Simulation summary

Experimentally, undoped GaSe (P-6m2) has a band gap of 2.03 eV (300 K, quoted from Bube 1960). According to r²SCAN+D3(BJ), Ge substituting for Ga (site 1 of 2) in GaSe (space group P-6m2) (25% Ge) has a calculated largest spacing between adjacent energy levels near the Fermi level of 0.251 eV and a calculated occupied-unoccupied gap of 0.000 eV.
According to HSE06@PBE, a neutral S-on-Se antisite in Sn2S3Se (space group Imm2) (24-atom cell) has a calculated largest spacing between adjacent energy levels near the Fermi level of 1.408 eV and a calculated occupied-unoccupied gap of 1.408 eV.
According to PBEsol, the neutral point defect V(Cr) in rhombohedral NaCrSe2 (space group R-3m, rhombohedral) (28-atom cell) has a calculated largest spacing between adjacent energy levels near the Fermi level of 0.585 eV and a calculated occupied-unoccupied gap of 0.000 eV.
At the revPBE level, Mg substituting for Sr in Ba3SrS4 (space group Pm-3m) (1 in 4) shows a calculated largest spacing between adjacent energy levels near the Fermi level of 2.634 eV and a calculated occupied-unoccupied gap of 2.634 eV.
At the PBE0@PBE level, the neutral point defect V(S) in triclinic ordered WS0.5Se1.5 (space group P-1, triclinic) (24-atom cell) shows a calculated largest spacing between adjacent energy levels near the Fermi level of 1.714 eV and a calculated occupied-unoccupied gap of 1.714 eV.
In experiments on MgGeN2 (Pna21), the band gap is 4.28 eV (film, optical transmittance). According to HSE06@PBE, wurtzite-derived magnesium germanium nitride has a calculated largest spacing between adjacent energy levels near the Fermi level of 4.287 eV and a calculated occupied-unoccupied gap of 4.287 eV.
Measurements on undoped CdGa2S4 (I-4) find a band gap of 3.44 eV. At the PBE level, a neutral Ga vacancy (site 2 of 2) in defect chalcopyrite CdGa2S4 (space group I-4) (35-atom cell) shows a calculated largest spacing between adjacent energy levels near the Fermi level of 1.600 eV and a calculated occupied-unoccupied gap of 0.111 eV.
At the LDA level, monoclinic Sr2HfSnO6 (space group C2/m, monoclinic) shows a calculated largest spacing between adjacent energy levels near the Fermi level of 4.385 eV and a calculated occupied-unoccupied gap of 4.385 eV.